DFT results

## hexagonal Pr2Mn3Cu9As7 (space group P-6)
r2SCAN results
nearest neighbours (Cu–As): 2.44 Å
nearest neighbours (Mn–As): 2.60 Å
nearest neighbours (Pr–As): 3.05 Å

## SrGaSn (space group P3m1)
r2SCAN results
volume: 28.8 Å³/atom
measured: SrGaSn (P63/mmc): volume 27.91 Å³/atom (diffraction)

## MgRu2Ga2 (space group P4/mbm)
r2SCAN results
quadrupole coupling size (Ru): 31.7 MHz
highest NQR line (Ru): 9.51 MHz
field gradient Vzz (Ga): -1.13 ×10²¹ V/m²
field gradient's asymmetry (Ga): 0.16
quadrupole coupling size (Ga): 4.69 MHz
highest NQR line (Ga): 2.35 MHz

## tetragonal Sr2AgAu3Ga4 (space group P-4m2)
r2SCAN results
unscreened plasma energy of free electrons: 4.98 eV
least unscreened plasma energy over polarisations: 3.27 eV
lowest plasmon: 11.67 eV
plasmonic quality −ε1/ε2 at 633 nm: 0.68
sunlight absorbed by an opaque piece: 30 %
daylight through a 10 nm film: 28 %

## tetragonal MoFe2Ni (space group P4/mmm)
r2SCAN results
mean Bader basin volume (Mo): 13.6 Å³
mean Bader basin volume (Fe): 11.2 Å³
mean Bader basin volume (Ni): 11.8 Å³

## hexagonal SrGaSi (space group P-6m2)
r2SCAN results
permittivity at 633 nm (ε1): 8.8
permittivity at 633 nm (ε2): 7.4

## tetragonal Zr5Al (space group P4/mmm)
r2SCAN results
interband ε2 (0.5 eV): 83
interband ε2 (0.75 eV): 55
interband ε2 (1 eV): 42
interband ε2 (1.25 eV): 33
interband ε2 (1.5 eV): 26
interband ε2 (2 eV): 19

## orthorhombic Mn5Ru3 (space group Pmmm)
r2SCAN results
theoretical band gap: 0.00 eV

## rhombohedral C3H12BN (space group R3m)
r2SCAN+rVV10 results
volume: 7.6 Å³/atom
measured: volume 8.25 Å³/atom (150 K, diffraction)

## PtAl3 (space group P21/m)
r2SCAN results
nearest neighbours (Pt–Al): 2.54 Å

## monoclinic ordered La3IrSe1.5S0.5 (space group C2/m)
r2SCAN+rVV10 results
states at the Fermi level per eV per atom of its element (La 5d): 0.77
states at the Fermi level per eV per atom of its element (La 4f): 0.089
states at the Fermi level per eV per atom of its element (Ir 5d): 0.13
states at the Fermi level per eV per atom of its element (Se 4p): 0.12
states at the Fermi level per eV per atom of its element (S 3p): 0.039

## K2PbSc2O6 (space group C2/m)
r2SCAN results
volume: 15.5 Å³/atom

## monoclinic Ti(TeO3)2 (space group P2_1/c)
r2SCAN results
electron density of states mass: 1.1 m_e
effective density of conduction states at 300 K: 2.7e+19 per cm³
distance to the next conduction band: 0.35 eV
hole mass: 2.6 m_e
hole density of states mass: 3.8 m_e
effective density of valence states at 300 K: 1.9e+20 per cm³

## tetragonal Mg3Rh5Si2 (space group P4/mbm)
r2SCAN results
permittivity at 633 nm (ε1): -3.7
permittivity at 633 nm (ε2): 17

## orthorhombic YScNi2Al (space group Imm2)
r2SCAN results
bulk modulus: 105 GPa

## cubic Yb4Os6O19 (space group I23)
r2SCAN results
sizes of spin moments (with spin-orbit coupling, Yb): 0.57 μB
sizes of spin moments (with spin-orbit coupling, Os): 0.51 μB

## rhombohedral ordered Sn0.2Ge0.8Te0.8Se0.2 (space group R3m)
r2SCAN+rVV10 results
formation energy: -0.12 eV/atom

## monoclinic YSi (space group P2_1/m)
r2SCAN results
resistivity times mean free path along worst axis: 146 ×10⁻¹⁶ Ω m²

## monoclinic CuTcBr6 (space group C2/m)
r2SCAN+rVV10 results
electron mass (along b): 2.0 m_e
electron mass (at 2° from [101]): 5.0 m_e

## monoclinic Co5CuGa6 (space group P2/m)
r2SCAN results
largest spin moment within a sphere: 1.00 μB

## rhombohedral Ra4CaS5 (space group R-3m)
r2SCAN+rVV10 results
mean Bader charge (Ra): 1.48 e
mean Bader charge (Ca): 1.55 e
mean Bader charge (S): -1.50 e

## Ag2TcO2F4 (space group C2/m)
r2SCAN results
nearest neighbours (Tc–O): 1.77 Å
nearest neighbours (Tc–F): 1.95 Å
nearest neighbours (Ag–O): 2.29 Å

## K2SrBe2F8 (space group R-3m)
r2SCAN results
quadrupole coupling size (Sr): 73.8 MHz
highest NQR line (Sr): 12.3 MHz
field gradient Vzz (Be): -0.041 ×10²¹ V/m²
field gradient's asymmetry (Be): 0.00
quadrupole coupling size (Be): 0.052 MHz
highest NQR line (Be): 0.026 MHz

## orthorhombic PdAu3In (space group Cmcm)
r2SCAN results
states at Fermi level with spin-orbit coupling: 0.29 per eV per atom

## tetragonal AcRuAsH (space group P4/nmm)
r2SCAN results
mean Bader charge (Ac): 1.80 e
mean Bader charge (Ru): -0.36 e
mean Bader charge (As): -0.69 e
mean Bader charge (H): -0.75 e

## orthorhombic CrRh (space group Pmma)
r2SCAN results
shear modulus: 92.3 GPa
Young's modulus: 236 GPa
Poisson ratio: 0.28
density: 9.53 g/cm³
hydrostatic bulk modulus: 176 GPa
universal anisotropy index: 0.49

## Eu(OH)Cl (space group P63mc)
r2SCAN results
elastic constant (C11): 71.6 GPa
elastic constant (C12): 33.5 GPa
elastic constant (C13): 24.8 GPa
elastic constant (C33): 65.3 GPa
elastic constant (C44): 16.2 GPa

## rhombohedral CaBi2InO6 (space group R3)
r2SCAN shifted to the HSE06 gap results
refractive index at long wavelengths: 2.48
electronic permittivity: 6.14
refractive index at 589 nm: 2.30
birefringence at long wavelengths: 0.013
birefringence at 589 nm: 0.229
onset of direct absorption at 1 per μm: 1.35 eV

## CsLiFe2Cl6 (space group P1)
r2SCAN+U+rVV10 results
field gradient Vzz (Cs): -3.45 ×10²¹ V/m²
field gradient's asymmetry (Cs): 0.82
quadrupole coupling size (Cs): 0.286 MHz
highest NQR line (Cs): 0.057 MHz
field gradient Vzz (Li): -0.036 ×10²¹ V/m²
field gradient's asymmetry (Li): 0.18

## SrInI3 (space group Cmcm)
HSE06 results
theoretical least direct gap: 3.71 eV
theoretical band gap with spin-orbit coupling: 3.37 eV
theoretical least direct gap with spin-orbit coupling: 3.57 eV

## tetragonal ordered SrPt2In1.5Ga0.5 (space group P-4m2)
r2SCAN results
permittivity at 633 nm (ε1): -10
permittivity at 633 nm (ε2): 14

## hexagonal Tl3LaTe2O9 (space group P6_3/mmc)
r2SCAN results
mean Bader basin volume (Tl): 27.0 Å³
mean Bader basin volume (La): 18.2 Å³
mean Bader basin volume (Te): 8.8 Å³
mean Bader basin volume (O): 14.6 Å³